HSE06 with spin-orbit coupling predicts that cubic barium stannate (r²SCAN-relaxed geometry) has a theoretical band gap of 2.5 eV. In the lab, BaSnO3 (Pm-3m) shows a band gap of 2.99 eV (cubic perovskite, single crystal, 300 K, optical absorption).
HSE06+D3 predicts that hafnium nickel tin half-Heusler has a theoretical least direct gap of 1.49 eV.
vdW-DF-cx predicts that Pd3P2S8 (space group P-3m1) has an energy of formation of -0.3 eV per atom.
r2SCAN+D3 gives α-manganese(II) sulfide (space group Fm-3m, no. 225) (remark: D3 may have made this false) a lattice constant a of 5.130 Å. As measured, MnS (Fm-3m) has a = 5.2 Å (face-centred cubic, X-ray diffraction).
vdW-DF3-opt2 predicts that gadolinium gallium garnet (space group Ia-3d, no. 230) has an isotropic shear modulus of 79.7 GPa, an isotropic Young's modulus of 205 GPa, an isotropic Poisson's ratio of 0.288, an elastic constant C11 of 263 GPa, an elastic constant C12 of 111 GPa and an elastic constant C13 of 111 GPa. As measured, Gd3Ga5O12 (Ia-3d) has a shear modulus of 88.3 GPa (garnet, 298 K, Hill average of single-crystal stiffnesses), a Young's modulus of 225 GPa (garnet, single crystal, average from measured elastic constants, Brillouin scattering), a Poisson's ratio of 0.28 (garnet, single crystal, average from measured elastic constants, Brillouin scattering), a C11 of 287 GPa (garnet) and a C12 of 114.9 GPa (garnet, single crystal, 293 K, sample labelled [100]).
rVV10 predicts that monoclinic CuO (space group C2/c) has a spin moment of Cu of 0.00 μB. Experiment gives it an ordered moment of 0.6 μB (for Cu, approximate).
QSGW predicts that Cs2SnI6 (space group Fm-3m) (on the r2SCAN+rVV10 structure) has a theoretical least direct gap of 2.06 eV.
PBE0 gives rock-salt RbF (space group Fm-3m) an energy of formation of -2.7 eV per atom. In experiments on RbF (Fm-3m), the formation enthalpy is -557.7 kJ/mol (298 K).
BEEF-vdW predicts that orthorhombic divanadium carbide has a volume of 11 Å³ per atom. Measurements on V2C (Pbcn) find a volume of 10.99 Å³/atom (diffraction).
B3LYP gives defect stannite In2HgTe4 a static permittivity of 14. Experimentally, it has a static permittivity of 9.64 (defect stannite, single crystal, along c, 300 K, infrared reflectivity).
PBE0 gives antifluorite potassium telluride a theoretical band gap of 3.6 eV.
vdW-DF2 gives C49 zirconium disilicide a volume of 18 Å³ per atom. Experiment gives ZrSi2 (Cmcm) a volume of 16.71 Å³/atom (diffraction).
r2SCANh gives defect chalcopyrite cadmium thiogallate (space group I-4, no. 82) a theoretical band gap of 3.4 eV. Measurements on it find a band gap of 3.44 eV (single crystal, photoelectric measurements).
r2SCAN+D3 gives SnGa4Se7 (space group Pc, no. 7) (remark: D3 may have made this false) a lattice constant a of 7.601 Å, a lattice constant b of 6.679 Å, a lattice constant c of 13.056 Å and a cell angle β of 106.57 degrees. In experiments on it, a = 7.577, b = 6.666, c = 13.023 Å (293 K, X-ray diffraction, on the paper's own axes).
B3LYP predicts that rock salt magnesium oxide has an electronic permittivity of 2.92. Measurements on it find an electronic permittivity of 2.95 (square of refractive index).
G0W0 from r2SCAN gives HgIn2S4 (space group Fd-3m) (on the r2SCAN structure) a theoretical band gap of 1.5 eV. When it is measured, the band gap is 1.64 eV (300 K, optical transmission).
r2SCAN+rVV10 gives spinel trinickel tetrasulfide an energy of formation of -0.5 eV per atom. As measured, it has a formation enthalpy of -301.2 kJ/mol, or -0.446 eV/atom (298 K).
B3LYP predicts that C15 Al2Gd has a lattice constant a of 7.970 Å. In experiments on it, a = 7.9 Å (Cu2Mg type).
BEEF-vdW gives Pt2Ce (space group Fd-3m, no. 227) a net moment of 0.3 μB per atom.
MS2 predicts that NaAl11O17 (space group P63/mmc) has a lattice constant a of 5.591 Å and a lattice constant c of 22.550 Å. When it is measured, a = 5.618, c = 22.62 Å (diaoyudaoite, single crystal, single-crystal X-ray diffraction).
DFT-LDA gives Al3Ni2Ce (space group P6/mmm, no. 191) an energy of formation of -0.6 eV per atom.
r2SCAN+rVV10 predicts that Ga4Bi2O9 (space group Pbam, no. 55) has an energy of formation of -1.9 eV per atom.
MACE-MPA-0 (a learned potential that was trained on PBE), at its own relaxed structure and not DFT's gives La5Ge3 (space group P6_3/mcm, no. 193) a volume of 30 Å³ per atom.
DFT (PBEsol) predicts that beta-Ti3Au (space group Pm-3n) has a volume of 16 Å³ per atom. In experiments on Ti3Au (Pm-3n), the volume is 16.54 Å³/atom (diffraction).
LC-ωPBE gives CuBa2TeO6 (space group C2/m, no. 12) (r²SCAN-relaxed geometry) a theoretical band gap of 8.7 eV.
BEEF-vdW gives Pt2Pr (space group Fd-3m, no. 227) a lattice constant a of 7.882 Å. Experimentally, it has a = 7.709 Å.
DFT (PBEsol) gives beta-beryllium iodide an energy of formation of -0.6 eV per atom. As measured, BeI2 (phase not stated) has a formation enthalpy of -189 kJ/mol (298 K).
HSE06+D3 predicts that AlNdGe (space group I4_1md, no. 109) has a Debye temperature of 392 K.
vdW-DF3-opt2 gives rhenium trichloride (space group R-3m, no. 166) an energy of formation of -0.9 eV per atom. When ReCl3 (R-3m) is measured, the formation enthalpy is -264 kJ/mol (298 K).
PBEsol, at 300 K with vibrations, on the crystal relaxed again in that predicts that chalcopyrite ZnSnP2 (space group I-42d) has a volume of 22 Å³ per atom.
MS2 predicts that Mn2CaO4 marokite has a lattice constant a of 3.171 Å, a lattice constant b of 9.918 Å and a lattice constant c of 9.658 Å. Experimentally, it has a = 3.149, b = 9.98, c = 9.66 Å (280 K, diffraction, on the paper's own axes).
hybrid DFT (HSE06) predicts that Rb3Sb2Br9 (space group P-3m1, no. 164) has a lattice constant a of 7.979 Å and a lattice constant c of 9.757 Å. When it is measured, a = 7.939, c = 9.718 Å (diffraction).